{"compound": "rhombohedral indium fluoride (InF3)", "space_group": "R-3c", "method": "r2SCANh", "E_f [eV/atom]": -2.8, "lab value": "formation enthalpy -1189.9 kJ/mol (298 K)"}
{"compound": "stannite copper cobalt tin sulfide", "method": "DFT-LDA", "E_f [eV/atom]": -0.4}
{"compound": "orthorhombic silicon diselenide", "method": "hybrid DFT (HSE06)", "E_f [eV/atom]": -0.5, "lab value": "formation enthalpy -180 kJ/mol (298 K, thermochemical tables)"}
{"compound": "orthorhombic H3O6RbSe2", "space_group": "P2_12_12_1", "method": "revPBE", "E_f [eV/atom]": -0.9}
{"compound": "monoclinic K3Mo10O30", "space_group": "C2/m", "method": "revPBE", "E_f [eV/atom]": -1.9}
{"compound": "C15 NbCr2", "space_group": "Fd-3m", "method": "r2SCANh", "E_f [eV/atom]": 0.5, "lab value": "formation enthalpy -20.9 kJ/mol (cubic, 298 K)"}
{"compound": "NiWO4", "space_group": "P2/c", "method": "MS2", "E_f [eV/atom]": -1.8, "lab value": "formation enthalpy -270.9 kcal/mol (298 K)"}
{"compound": "cubic Ru3Sn7", "space_group": "Im-3m", "method": "AM05", "E_f [eV/atom]": -0.2}
{"compound": "helvite (Be3Mn4O12SSi3)", "method": "DFT-LDA", "E_f [eV/atom]": -2.4}
{"compound": "cubic Laves phase Ir2La", "method": "BEEF-vdW", "E_f [eV/atom]": -0.7}
{"compound": "monoclinic Ba2O8V2Zn", "space_group": "P2_1/c", "method": "r2SCAN+D4", "E_f [eV/atom]": -2.9}
{"compound": "orthorhombic C2CeNi", "space_group": "Amm2", "method": "r2SCAN+D3", "E_f [eV/atom]": -0.3}
{"compound": "tetragonal dicobalt boride (Co2B)", "space_group": "I4/mcm", "method": "BLYP", "E_f [eV/atom]": -0.1}
{"compound": "L12 scandium trialuminide", "method": "AM05", "E_f [eV/atom]": -0.5, "lab value": "formation enthalpy -174 kJ/mol (L12 ordered cubic, 300 K)"}
{"compound": "CsOH", "space_group": "Cmc21", "method": "revTPSS", "E_f [eV/atom]": -1.2, "lab value": "CsOH (Cmcm): formation enthalpy -417.2 kJ/mol (298 K)"}
{"compound": "scheelite-type strontium molybdate", "method": "hybrid DFT (HSE06)", "E_f [eV/atom]": -2.6, "lab value": "formation enthalpy -370 kcal/mol (298 K)"}